Within rMS-RPBEl, tetragonal Sc3O4Br (P4/mmm, #123) is found to have an E_f of -2.94 eV/atom.

trigonal PtTi2S3Se3 (P3m1, #156) was studied in rVV10, where its E_f equals -0.96 eV/atom.

LiAgHgSiSe3Te (P1) was studied in DFT (r2SCAN), where its E_f equals -0.52 eV/atom.

Measurements on Pt3Al (P4/mbm) find a formation enthalpy of -280 kJ/mol (quoted from the de Boer 1988 and Pretorius 1991 compilations). cubic Pt3Al (Pm-3m, #221) was studied in WC, where its E_f equals -0.69 eV/atom.